Q: What does r²SCAN give for A15 Nb₃Te?
A: The a-axis length is 5.269 Å.
As measured, Nb3Te (Pm-3n) has a = 5.261 Å.

Task: estimate the r²SCAN+D4+SOC result for a neutral gallium vacancy (VGa) (site 2 of 4) in Ga₄N₃As [Pm] (32-atom cell, from the pure elements) (remark: doubtful: it includes the strain energy of another functional's geometry).
Answer: E_form 2.87 eV